Computed values

monoclinic FeCo2NiB2 (Cm, monoclinic) by PET-OMat-S (machine-learned potential) -> B0 254 GPa
K2LiVS4 (Fddd), -2% biaxial strain in the (001) plane by DFT (PBEsol) -> conduction-band effective mass 1.57 mₑ
trigonal Cs2PtC2 (P-3m1, trigonal), uniaxial [0001] strain of +4.5%, laterally clamped by SCAN -> ΔE vs. the undeformed cell 40.61 meV atom⁻¹, σ (uniaxial, tension positive) 9.547 GPa
trigonal Ca6As3Br2Cl (P31m, trigonal) by LAK (remark: doubtful: it includes the strain energy of another functional's geometry) -> formation energy per atom -1.77 eV per atom
monoclinic In2AlNSb2 (Cm, monoclinic) by SevenNet-0 (machine-learned potential) (remark: doubtful: it relaxed to a cell whose proportions differ from the given one's by over 8%) -> lowest q = 0 optical phonon frequency ν_opt (minus sign if imaginary) 34.39 cm-1
NaMgSb (P4/nmm), -1.2% biaxial strain in the (001) plane by DFT (PBE) -> ΔE vs. the undeformed cell 1.762 meV atom⁻¹, ⟨σ∥⟩ (tension positive) -0.757 GPa
monoclinic CrPdOSe (Pm, monoclinic) by DFT (PBEsol) -> magnetic moment 0.00 μB/atom
cubic Hf4Pt7Ge6 (Im-3m, cubic) by DFT (PBE) -> average volume per atom 17.1 Å3/atom
rock-salt lead telluride by DFT-LDA (remark: without LO-TO splitting) -> maximum zone-center phonon frequency (no LO-TO splitting) 26 cm-1; vs observed: highest zone-centre phonon = 31.7 cm⁻¹ (a transverse optical mode, at 300 K)
hexagonal La2Sn (P6_3/mmc, hexagonal) by DFT (PBE) -> average volume per atom 32.3 Å3/atom
tetragonal ZrMoSe8 (P422, tetragonal) by DFT-LDA -> computed VBM–CBM gap 0.00 eV
monoclinic KNaH2S2 (Pm, monoclinic), biaxially strained by -1.5% in the (001) plane, cell otherwise fixed by DFT (PBE) -> lowest q = 0 optical phonon frequency ν_opt (minus sign if imaginary) 51.92 cm-1, relative permittivity εr (electronic contribution, averaged over directions) 3.012, isotropically averaged refractive index n(λ → ∞) 1.736
monoclinic titanium tetrachloride (P2/c, monoclinic), at the lattice parameters of ZrCl4 by DFT-LDA (remark: doubtful) -> directionally averaged hole effective mass (harmonic mean) 3.095 mₑ
LaThW2B8 (Amm2), -1.5% biaxial strain in the (001) plane by r²SCAN+D3(BJ)-ATM+SOC -> average volume per atom 11.1 Å3/atom
monoclinic AuCuPb4Sn4 (C2, monoclinic) by MACE-MPA-0 (machine-learned potential) -> average volume per atom 27.3 Å3/atom
rhombohedral TaNbCN (R3m, rhombohedral), +1.5% biaxial strain parallel to (11-20) by PET-OMat-S (machine-learned potential) -> ΔE vs. the undeformed cell 8.206 meV atom⁻¹, ⟨σ∥⟩ (tension positive) 7.517 GPa
orthorhombic ordered Si0.5Ge0.5 (Pmm2, orthorhombic), -1.5% biaxial strain parallel to (001) by GFN1-xTB (tight binding) (remark: without LO-TO splitting) -> maximum zone-center phonon frequency (no LO-TO splitting) 439 cm-1; vs observed: Si0.5Ge0.5 (diamond-type random alloy, Fd-3m): highest zone-centre phonon = 490 cm⁻¹ (film, 300 K, Raman scattering)
monoclinic La2GaAlO6 (C2/m, monoclinic), biaxially strained by +1% in the (001) plane, cell otherwise fixed by DFT-LDA -> ΔE vs. the undeformed cell 2.962 meV atom⁻¹, ⟨σ∥⟩ (tension positive) 4.645 GPa
K2PO3F (Pnma), -1.2% uniaxial strain along [100] by r2SCAN meta-GGA (remark: doubtful) -> directionally averaged hole effective mass (harmonic mean) 3.417 mₑ
monoclinic TiPtSi2 (Pm, monoclinic), [100] axis strained uniaxially by +1% by PET-OMAD-S (machine-learned potential) -> ΔE vs. the undeformed cell 0.636 meV atom⁻¹, σ (uniaxial, tension positive) 1.311 GPa
hexagonal lanthanum oxide (P-3m1, trigonal), -3% biaxial strain parallel to (0001) by PET-OMAD-S (machine-learned potential) (remark: doubtful: it relaxed to a cell whose proportions differ from the given one's by over 8%) -> average volume per atom 15.6 Å3/atom; vs observed: unstrained La2O3 (Ia-3): volume = 18.62 Å³/atom (diffraction)
tetragonal Ti3Ta2Pt4Cu (P4mm, tetragonal) by MACE-MPA-0 (machine-learned potential) -> Hill shear modulus 74.61 GPa, VRH Young's modulus 198.6 GPa, C11 289.8 GPa, C12 141.9 GPa, C13 149.8 GPa, C33 299.8 GPa
Sr2ZrTiO6 (Pmm2), at 2 GPa by PET-OMat-S (machine-learned potential) -> average volume per atom 13.4 Å3/atom
trigonal MgGe2ZrO5 (P3m1, trigonal) by optB88-vdW+U -> computed VBM–CBM gap 0.95 eV
monoclinic BiSbTe3 (Cm, monoclinic) by PET-OMat-S+D3(BJ) (machine-learned potential) -> formation energy per atom -0.18 eV per atom
orthorhombic HfMoP2 (Imm2, orthorhombic), [001] axis strained uniaxially by -1.6% by SevenNet-0 (machine-learned potential) (remark: doubtful: it relaxed to a cell whose proportions differ from the given one's by over 8%) -> ΔE vs. the undeformed cell 1.658 meV atom⁻¹, σ (uniaxial, tension positive) -2.029 GPa
tetragonal YSc4N5 (I4/m, tetragonal) by r2SCAN meta-GGA -> B0 200 GPa
trigonal SnSi5C6 (P3m1, trigonal) by DFT (PBE) -> formation energy per atom 0.00 eV per atom
In5AlN4As2 (Cm) by PET-OMAD-S (machine-learned potential) -> lowest q = 0 optical phonon frequency ν_opt (minus sign if imaginary) 61.02 cm-1
Pb2CuIn (P4/mmm), on the lattice of Pt2CuIn by DFT (PBEsol) -> (ρλ)_avg over directions 6.314 10⁻¹⁶ Ω m², resistivity–mean free path product in the basal plane 6.252 10⁻¹⁶ Ω m², bulk resistivity × MFP, c direction 6.441 10⁻¹⁶ Ω m², polycrystalline Poisson's ratio ν (Hill average) 0.430
trigonal Ga5AlAs6 (P3m1, trigonal) by r2SCAN meta-GGA -> ΘD (elastic) 358.0 K
1T-titanium diselenide by r2SCAN meta-GGA -> N(E) within ~0.2 eV of EF 0.201 states/eV per atom, mean carrier speed at the Fermi energy 3.220 10⁵ m/s